Calculated properties

DFT-PBE predicts that a (010)-oriented surface of ordered W$_{0.25}$Mo$_{0.75}$ (space group Cmmm) (8.9 Å film) has a work function φ of 4.7 eV.

DFT-PBEsol gives a (010)-oriented surface of NiCoGeSi (space group P2$_1$/m) (4.9 Å film) a mean NN distance of 2.246 Å, a z$_{max}$ − z$_{min}$ of the slab's atomic positions of 3.210 Å and a shortest interatomic distance of 2.209 Å.

DFT-PBE gives HfO$_2$ (space group Pca2$_1$) a V/N of 11 A^3/atom. Experiment gives HfO2 (P21/c) a volume of 11.53 Å³/atom (diffraction).

DFT-PBE predicts that the neutral Al vacancy ($\mathrm{V_{Al}}$) (site 4 of 4) in Al$_8$Cu$_3$Rh (space group C2) (36-atom cell, from the pure elements) has an E$_f$ of 1.7 eV.

DFT-PBEsol gives a neutral V vacancy in rock-salt VC (space group Fm-3m) (32-atom cell) a mean outward NN displacement Δr around the defect of -0.011 Å and a largest atomic shift in the host crystal of 0.049 Å.

DFT-PBEsol gives Au substituting for Rh in Ti2Ru3RhAl2 (space group P4/mmm) (1 in 4) an electronic density of states near the Fermi level (within about 0.4 eV) of 0.475 states/eV per atom.

DFT-r2SCAN gives Ti2CrN3 (space group Immm) an electronic density of states near the Fermi level (within about 0.2 eV) of 0.345 states/eV per atom, a spin polarization ratio near the Fermi energy of -14.06 % and a maximum spin magnetic moment on a single atom of 2.241 μ_B.

DFT-PBEsol predicts that AlIn3P2AsSb (space group Pmm2) has a polycrystalline longitudinal elastic wave velocity v$_l$ of 4.527 km s⁻¹, a transverse sound velocity v$_t$ of the polycrystalline aggregate of 2.462 km s⁻¹ and a Debye temperature from elastic constants of 273.2 K.

DFT-PBE gives Al$_4$ZnPd (space group I422) a softest optical mode frequency at q = 0 (negative if unstable) of 98.18 cm^-1.

MACE-MPA-0+D3(BJ) (machine-learned potential) predicts that a neutral H interstitial in GaAl5N6 (space group Cm) (36-atom cell, from the pure elements) has an E$_f$ of 1.6 eV.

PET-OMAD-S (machine-learned potential) gives TiZr$_2$C$_3$ (space group Immm) a formation energy referenced to the Fm$\bar{3}$m phases of ZrC and TiC of 62.12 meV per atom.

DFT-PBE gives a (010)-oriented surface of C54 TiGe$_2$ (13.0 Å film) a mean NN distance of 2.626 Å, a z$_{max}$ − z$_{min}$ of the slab's atomic positions of 12.04 Å and a shortest interatomic distance of 2.574 Å.

MACE-MPA-0 (machine-learned potential) gives InTi$_3$O$_6$ (space group R3) a V/N of 11 A^3/atom.

MACE-MPA-0 (machine-learned potential) predicts that a (11$\bar{2}$0)-oriented surface of Ga$_2$PBi (space group R3m) (4.2 Å film) has an E$_{surf}$ of 0.3 J m-2.

LDA (VWN) predicts that an isolated sheet of 4H-SnS$_2$ (2 layers) has a calculated VBM–CBM gap of 1.3 eV. Experiment gives bulk SnS2 (4-layer polytype, P63mc) a band gap of 2.22 eV (optical absorption).

DFT-PBEsol predicts that the neutral K vacancy ($\mathrm{V_{K}}$) in K$_3$CsIBr$_3$ (space group Pm$\bar{3}$m) (32-atom cell, from the pure elements) has an E$_f$ of 4.5 eV.

RPBE gives InGaTe2 (space group I4/mcm) (remark: doubtful: it includes the strain energy of another functional's geometry) a ΔH$_f$ of -0.3 eV per atom.

r2SCAN+D3(BJ) predicts that a (110)-oriented surface of cubic BAs (11.8 Å film) has a VBM depth below vacuum of 5.3 eV.

rev-vdW-DF2 predicts that Mo$_4$S$_2$Se$_3$Te$_3$ (space group Pm) has a ΔH$_f$ of -0.5 eV per atom.

DFT-PBEsol predicts that a (11$\bar{2}$0)-oriented surface of NbSi$_2$C$_3$ (space group P3m1) (6.3 Å film) has a CBM depth below vacuum of 4.2 eV.

DFT-PBE predicts that ZrFe$_2$PbO$_6$ (space group R3) (remark: not the ground state) has a lattice parameter a of 5.509 Å and a c of 14.57 Å.

HSE06@PBE predicts that a (010)-oriented surface of ordered Sn$_{0.5}$Ge$_{0.5}$O$_2$ (space group P2$_1$/c) (7.0 Å film) has a calculated VBM–CBM gap of 3.2 eV.

DFT-PBE predicts that rocksalt NaH has a lattice parameter a of 4.829 Å, a calculated density of 1.415 g/cm3, a mean NN distance of 2.415 Å and a mean separation ⟨d⟩ between sodium and its 6 closest neighbors of 2.415 Å. Experiment gives it a = 4.88 Å (rock salt, X-ray diffraction) and a density of 1.4 g/cm³ (rock-salt).

DFT-r2SCAN predicts that a (100)-oriented surface of Nb$_2$CN (space group Imm2) (4.5 Å film) has a work function φ of 3.9 eV.